Simulation summary

compound, symmetry, case, functional, remark, highest zone-center phonon [cm-1], experiment
GaAl2P3, P3m1, on the lattice of GaAl2As3, DFT-PBEsol, without LO-TO splitting, 387, -
HgCdSTe, "P3m1, trigonal", -0.75% axial strain in the [11-20] direction, Stillinger-Weber (force field), without LO-TO splitting, 349, -
NbN, "F-43m, cubic", at the lattice parameters of HfN, DFT-PBEsol, without LO-TO splitting, 341, -
RbFeZr2O6, "Amm2, orthorhombic", -, PET-OMat-S (machine-learned potential), not the ground state; without LO-TO splitting, 775, -
RuCo2NiSi8, "R3m, rhombohedral", -, PET-OMat-S (machine-learned potential), without LO-TO splitting, 365, -
Mg4GeSiO8, P3m1, -, MACE-MPA-0 (machine-learned potential), without LO-TO splitting, 894, -
KBiZr2O6, "Pmm2, orthorhombic", -, SevenNet-0 (machine-learned potential), without LO-TO splitting, 697, -
Hg3S2Te, "I-4m2, tetragonal", -, PET-OMAD-S (machine-learned potential), without LO-TO splitting, 242, -
B2AlP2As, P3m1, "+2.4% uniaxial strain along [0001], other dimensions held", DFT-PBE, without LO-TO splitting, 706, -
laurite (RuS2), -, under an applied pressure of 3 GPa, PET-OMAD-S+D3(BJ) (machine-learned potential), without LO-TO splitting, 448, -
NbW2MoS8, "P-6m2, hexagonal", -, GFN1-xTB (tight binding), without LO-TO splitting, 441, -
Ga8As7P, "P3m1, trigonal", "(0001) biaxial strain, ε = -2.4%", DFT-r2SCAN, without LO-TO splitting, 375, -
NbWO4, "Cmmm, orthorhombic", "(001) biaxial strain, ε = +2%", DFT-PBE, without LO-TO splitting, 615, -
AlNbO4, "I41/a, tetragonal", -, MACE-MPA-0 (machine-learned potential), without LO-TO splitting, 747, -
InAl3O6, "R3, rhombohedral", "(0001) biaxial strain, ε = -2%", DFT-PBEsol, without LO-TO splitting, 733, -
Sn2GePb, "Pmm2, orthorhombic", -, DFT-PBE, without LO-TO splitting, 190, -
TaNb2BiO10, "Amm2, orthorhombic", -, DFT-r2SCAN, without LO-TO splitting, 965, -
Ca3PCl3, "Pm-3m, cubic", shear strain of +1.2% between the [110] and [001] directions, DFT-PBEsol, without LO-TO splitting, 277, -
MgGaAlSe4, "I-4, tetragonal", -, DFT-r2SCAN, without LO-TO splitting, 364, -
cubic CsPbCl3, "Pm-3m, cubic", -, SevenNet-0 (machine-learned potential), without LO-TO splitting, 105, -
InAlSb2, Pmn21, "+1.5% biaxial strain in the (100) plane, other dimensions held", SevenNet-l3i5 (machine-learned potential), without LO-TO splitting, 248, -
Ge3Si7, "Imm2, orthorhombic", -, PET-OMAD-S (machine-learned potential), without LO-TO splitting, 486, "Ge3Si7 (alloy, Fd-3m): highest zone-centre phonon = 499 cm⁻¹ (film, Raman)"
PtS2, "P-3m1, trigonal", -1.5% axial strain in the [11-20] direction, PBE+D3(BJ), without LO-TO splitting, 333, "PtS2 (P-3m1): highest zone-centre phonon = 343 cm⁻¹ (film, Raman)"
ZrSn3S8, "R-3m, rhombohedral", -, r²SCAN+D3(BJ)-ATM, without LO-TO splitting, 337, -